[PBE+D3(BJ)] orthorhombic aluminum antimonide [Cmcm]: volume = 23 Å³ per atom; vs experimental value: AlSb (F-43m): volume = 28.86 Å³/atom (diffraction)
[MACE-MPA-0 (machine-learned potential)] rutile GeO2 [P42/mnm], +2% uniaxial strain along [100]: volume = 10 Å³ per atom; vs experimental value: unstrained GeO2 (P42/mnm): volume = 9.23 Å³/atom (diffraction)
[DFT-PBE] Nd2Co3B2C4 [Cmmm]: volume = 10 Å³ per atom
[DFT (r2SCAN)] monoclinic Zr2TiGeO8 [Cm], +3% biaxial strain in the (100) plane: volume = 14 Å³ per atom